Calculated properties

AlGa5Se3S3, neutral Se antisite on the Ga site (next to 1 Al, 2 S and 1 Se) in a sheet, 36-atom supercell, referenced to the pure elements; PBEsol; defect formation enthalpy ΔHf 2.03 eV
Pt2NiCu9 in No. 123; MACE-MPA-0 (machine-learned potential); shear modulus (VRH average) 58.16 GPa; isotropic Young's modulus in the Voigt–Reuss–Hill (VRH) scheme 154.8 GPa; elastic tensor component C11 194.6 GPa; elastic tensor component C12 131.0 GPa; elastic tensor component C13 133.8 GPa; elastic tensor component C33 188.3 GPa
Ga2AlN3 in No. 156, (11-20) surface plane, 4.7-Å-thick slab; HSE06@PBE; calculated Eg 2.57 eV [lab value: Ga2AlN3 (alloy, P63mc): band gap 4.09 eV (film, photoluminescence peak)]
wurtzite aluminum nitride, (10-10) surface plane, 10.8-Å-thick slab; PBEsol+D3(BJ); calculated Eg 2.63 eV [lab value: bulk AlN (P63mc): band gap 6.1 eV (direct)]
Hf4Ti3IrSi8 in No. 6, neutral Hf antisite on the Ti site (site 1 of 3), 32-atom supercell, referenced to the pure elements; r²SCAN; defect formation enthalpy ΔHf -0.06 eV
YPtSn in No. 216; PBEsol; V/N 23.6 Å3/atom
In3PSb2 in No. 156, Ge at the Sb position (site 2 of 2), Ge doping level: 25%; PBEsol; density of states N(E) averaged over approximately EF ± 0.4 eV 0.217 states/eV per atom
W3Mo2 in C2/m, (100) surface, 10.6 Å film; PET-OMAD-S (machine-learned potential); surface energy σ 3.67 J m⁻²
WTaS2Se2 in No. 187, Ga at the Ta position, 1 out of 4; LDA; density of states N(E) averaged over approximately EF ± 0.4 eV 0.315 states/eV per atom
MgBe3O4 in No. 8, (010) surface plane, 4.3-Å-thick slab; PBE; mean nearest-neighbour (NN) spacing 1.608 Å; z_max − z_min of the slab's atomic positions 3.277 Å; separation of the closest pair of atoms 1.518 Å
SiC (silicon carbide) in No. 44, N at the C position, +2.25% (110) epitaxial strain, dopant fraction 1/16; PET-OMAD-S (machine-learned potential); substitution energy -1.38 eV
Nb2C (niobium subcarbide) in No. 164, (11-20) surface plane, 4.7-Å-thick slab; PBE; WF 3.42 eV
LiP5 in No. 33, (100) surface plane, 5.3-Å-thick slab; PBE; mean nearest-neighbour (NN) spacing 2.274 Å; z_max − z_min of the slab's atomic positions 3.804 Å; separation of the closest pair of atoms 2.206 Å
Ga4Se3Te3 in Cm; LDA; density of states N(E) averaged over approximately EF ± 0.4 eV 0.266 states/eV per atom
Cu3Al in No. 59, (001) surface plane, 4.6-Å-thick slab; r²SCAN (remark: doubtful); density of states N(E) averaged over approximately EF ± 0.2 eV 0.352 states/eV per atom
WRuO4 in No. 65, (100) surface plane, 10.1-Å-thick slab; RPBE; WF 5.36 eV
CdFe2Sb2P6O24 in No. 148; PBE; magnetic moment 0.29 μ_B/atom
LaYSc2O6 in Cm, (010) surface, 5.2 Å film; PBEsol; mean nearest-neighbour (NN) spacing 2.030 Å; z_max − z_min of the slab's atomic positions 4.132 Å; separation of the closest pair of atoms 1.850 Å
Hf2TiS6, neutral Hf antisite on the Ti site in a sheet, simulation box of 36 atoms; PBEsol; CBM depth below vacuum 5.47 eV
La4Y2O9 in No. 12, (001) surface plane, 8.8-Å-thick slab; PBE; CBM depth below vacuum 1.48 eV
ε-AuSn2; PET-OMAD-S (machine-learned potential); V/N 23.9 Å3/atom [lab value: volume 23.88 Å³/atom (diffraction)]
L10 NiFe in P4/mmm, (101) surface, 10.3 Å film; PET-OMat-S (machine-learned potential); surface energy σ 2.15 J m⁻²
Cs2Al2As2O7 in No. 5, Cl at the O position (site 2 of 3), 1 out of 14; PBEsol (remark: doubtful: it relaxed to a cell whose proportions differ from the given one's by over 8%); calculated largest Eg near the Fermi energy 3.192 eV; calculated occupied-unoccupied gap 0.000 eV
SbTe2 in No. 164, neutral Sb vacancy, simulation box of 27 atoms; PBEsol; average outward displacement of the defect's nearest neighbors -0.034 Å; maximum displacement of a host atom from its unrelaxed position 0.050 Å
Ti2MoSi6 in No. 21, neutral Mo vacancy, simulation box of 36 atoms; r²SCAN; density of states N(E) averaged over approximately EF ± 0.4 eV 0.332 states/eV per atom
SiO2 (silicon dioxide) in No. 1, B at the Si position (site 4 of 4), 1 out of 8; PBE; unit-cell edge length a 4.940 Å; lattice parameter b 6.943 Å; c lattice constant 6.979 Å; mean dopant-site bond length (CN = 4) 1.481 Å; lattice volume change on a per-atom basis -3.158 %
NaCrS2 (sodium chromium disulfide) in No. 164, (11-20) surface plane, 7.0-Å-thick slab; PBEsol; maximum spin magnetic moment on a single atom 2.737 Bohr magnetons
Re3Al in No. 63, Ga at the Al position, 1 out of 6; r²SCAN; density of states N(E) averaged over approximately EF ± 0.4 eV 0.613 states/eV per atom
AgCuNiSn in No. 6, In at the Ag position (next to 2 Ag, 2 Cu, 4 Ni and 4 Sn), In doping level: 12.5%; PBEsol; density of states N(E) averaged over approximately EF ± 0.4 eV 0.426 states/eV per atom
Ga6AsSb5 in No. 8, Si at the Ga position (site 6 of 6), 1 out of 18; PET-OMat-S (machine-learned potential); substitution energy 0.99 eV
YSc2InN4 in No. 119, (100) surface plane, 4.6-Å-thick slab; PBEsol; surface energy σ 1.00 J m⁻²
CaCoNiAs2 in No. 119, (100) surface plane, 4.0-Å-thick slab; WC (remark: doubtful: it includes the strain energy of another functional's geometry); surface energy σ 1.16 J m⁻²